Within PET-OMAD-S (machine-learned potential), rhombohedral WTa4 (R-3m) (remark: without LO-TO splitting) is found to have a highest-frequency Γ mode without LO–TO splitting of 169 1/cm. Within SOGGA, chalcopyrite CdSiAs2 (I-42d) is found to have an E_f of -0.1 eV/atom. When CdSiAs2 (I-42d) is measured, the formation enthalpy is -74.5 kJ/mol. Within HSEsol, corundum-type V2O3 (R-3c) (biaxially strained by -3.6% in the (10-10) plane) is found to have a maximum site-projected spin moment of 1.617 Bohr magnetons, an elastic strain energy of 27.74 meV per atom and an average in-plane stress (tensile positive) of -12.61 GPa. Experimentally, unstrained V2O3 (R-3c) has an ordered moment of 1.2 μB (for V). tetragonal Ti2ScSi2 (P4/mbm) was studied in HSE12s, where its average volume per atom equals 16 Å³ per atom. tetragonal MoNa2F5 (P4/mmm) was studied in TPSS (remark: not the ground state), where its maximum site-projected spin moment equals 2.552 Bohr magnetons. Within r2SCAN, Ga2AsP (Cm) is found to have an average volume per atom of 21 Å³ per atom. orthorhombic MgSiO3 (Ibam) (+1.12% shear, axes [001] and [010]) was studied in PET-OMat-S (machine-learned potential), where its elastic strain energy equals 0.304 meV per atom and its shearing stress equals 0.582 GPa. Within r2SCAN, orthorhombic InZnZr2 (Cmmm) is found to have a density of states within about 0.2 eV of the Fermi energy of 0.689 states/eV per atom, a mean Fermi velocity ⟨vF⟩ of 3.625 10⁵ m/s, a direction-averaged ωp of 4.092 eV and a directionally averaged resistivity–mean free path product of 14.03 10⁻¹⁶ Ω m². Within PET-OMat-S (machine-learned potential), tetragonal Ni2RhMgC (P4/mmm) is found to have a lowest q = 0 optical phonon frequency ν_opt (minus sign if imaginary) of 132.4 1/cm. Within rigid-ion Morse (force field), trigonal Mg7SrO8 (P3m1) is found to have a lowest q = 0 optical phonon frequency ν_opt (minus sign if imaginary) of 84.92 1/cm. Within r2SCAN, hexagonal VSe (P63/mmc) (uniaxial strain ∥ [0001]: +1%) (remark: not the ground state) is found to have an average volume per atom of 19 Å³ per atom. Measurements on unstrained VSe (P63/mmc) find a volume of 16.59 Å³/atom (diffraction). Within HSE06, spinel In2CdO4 (uniaxial strain ∥ [001]: -0.5%) (remark: without LO-TO splitting) is found to have a highest-frequency Γ mode without LO–TO splitting of 612 1/cm.